Computed values

BaSr(SeO3)2 in R-3, #148
functional: r2SCAN meta-GGA
bandgap pressure coefficient αP: 6.5 meV/GPa
calculated band-gap deformation potential dE_g/d ln V: -0.28 eV
calculated direct-gap volume deformation potential aV: -1.12 eV
bulk modulus (K): 43.1 GPa

Te3Cl2 in P21/c
functional: r2SCAN+rVV10
bandgap pressure coefficient αP: -66.1 meV/GPa
calculated band-gap deformation potential dE_g/d ln V: 1.22 eV
calculated direct-gap volume deformation potential aV: 1.26 eV
bulk modulus (K): 18.5 GPa

calcium lanthanum tantalum oxide (Ca2LaTaO6) in R-3, #148
functional: r2SCAN meta-GGA
bandgap pressure coefficient αP: 4.7 meV/GPa
calculated band-gap deformation potential dE_g/d ln V: -0.62 eV
calculated direct-gap volume deformation potential aV: -0.68 eV
bulk modulus (K): 132 GPa

sodium aluminum antimonide (Na7Al2Sb5) in P21/m, #11
functional: r2SCAN+rVV10
bandgap pressure coefficient αP: -25.7 meV/GPa
calculated band-gap deformation potential dE_g/d ln V: 0.76 eV
calculated direct-gap volume deformation potential aV: 0.53 eV
bulk modulus (K): 29.7 GPa

Ba4CoNbO8 in Cmmm
functional: r2SCAN+U
bandgap pressure coefficient αP: -4.1 meV/GPa
calculated band-gap deformation potential dE_g/d ln V: 0.41 eV
calculated direct-gap volume deformation potential aV: -0.04 eV
logarithmic volume derivative of the magnetic moment: 0.03
bulk modulus (K): 101 GPa

zinc bichromate in P21, #4
functional: r2SCAN meta-GGA
bandgap pressure coefficient αP: 14.3 meV/GPa
calculated band-gap deformation potential dE_g/d ln V: -0.11 eV
calculated direct-gap volume deformation potential aV: 0.07 eV
bulk modulus (K): 7.5 GPa

sanbornite (barium disilicate)
functional: r2SCAN meta-GGA
bandgap pressure coefficient αP: 114 meV/GPa
calculated band-gap deformation potential dE_g/d ln V: -4.24 eV
calculated direct-gap volume deformation potential aV: -4.12 eV
bulk modulus (K): 37.3 GPa

W2O3(PO4)2 in Pnma, #62
functional: r2SCAN meta-GGA
bandgap pressure coefficient αP: -1.9 meV/GPa
calculated band-gap deformation potential dE_g/d ln V: 0.07 eV
calculated direct-gap volume deformation potential aV: -0.38 eV
bulk modulus (K): 38.4 GPa

Li2BeGeSe4 in I-4, #82
functional: r2SCAN meta-GGA
bandgap pressure coefficient αP: -20.2 meV/GPa
calculated band-gap deformation potential dE_g/d ln V: 0.86 eV
calculated direct-gap volume deformation potential aV: -2.19 eV
bulk modulus (K): 42.3 GPa

La2MoO6 in P21/c
functional: r2SCAN meta-GGA
bandgap pressure coefficient αP: -19.9 meV/GPa
calculated band-gap deformation potential dE_g/d ln V: 1.38 eV
calculated direct-gap volume deformation potential aV: 0.39 eV
bulk modulus (K): 69.4 GPa

Gd3CuSnS7 in P63
functional: r2SCAN meta-GGA
bandgap pressure coefficient αP: 29.6 meV/GPa
calculated band-gap deformation potential dE_g/d ln V: -1.80 eV
calculated direct-gap volume deformation potential aV: -1.83 eV
logarithmic volume derivative of the magnetic moment: 0.02
bulk modulus (K): 60.7 GPa

C11H6ClMnO4S in P-1
functional: r2SCAN+rVV10
bandgap pressure coefficient αP: -10.6 meV/GPa
calculated band-gap deformation potential dE_g/d ln V: 0.11 eV
calculated direct-gap volume deformation potential aV: 0.11 eV
bulk modulus (K): 10.1 GPa

Rb3Cr(OH)6 in R-3c, #167
functional: r2SCAN+U
bandgap pressure coefficient αP: 120 meV/GPa
calculated band-gap deformation potential dE_g/d ln V: -3.30 eV
calculated direct-gap volume deformation potential aV: -3.42 eV
logarithmic volume derivative of the magnetic moment: 0.04
bulk modulus (K): 27.4 GPa

vanadium(IV) oxide in C2/m, #12
functional: r2SCAN+U
bandgap pressure coefficient αP: -10.8 meV/GPa
calculated band-gap deformation potential dE_g/d ln V: 1.36 eV
calculated direct-gap volume deformation potential aV: 1.36 eV
logarithmic volume derivative of the magnetic moment: 0.45
bulk modulus (K): 126 GPa
experiment: VO2 (monoclinic M1, P21/c): bulk modulus 213 GPa (300 K, high-pressure powder XRD)

AsPO5 in C2/c, #15
functional: r2SCAN meta-GGA
bandgap pressure coefficient αP: 78.7 meV/GPa
calculated band-gap deformation potential dE_g/d ln V: -10.2 eV
calculated direct-gap volume deformation potential aV: -10.2 eV
bulk modulus (K): 129 GPa

AcAuSbH in P3m1, #156
functional: r2SCAN meta-GGA
bandgap pressure coefficient αP: -20.9 meV/GPa
calculated band-gap deformation potential dE_g/d ln V: 1.45 eV
calculated direct-gap volume deformation potential aV: -2.38 eV
bulk modulus (K): 69.3 GPa